Simulation summary

Experimentally, UO2Br (Cmcm) has a volume of 20.63 Å³/atom (diffraction). With HSE06+D3(BJ), we obtain for UO2Br (Cmcm) a volume of 20.0 Å³/atom.

Calculations on La₂SnO₂ (I4/mmm) with DFT-PBEsol yield a bulk modulus of 57 GPa.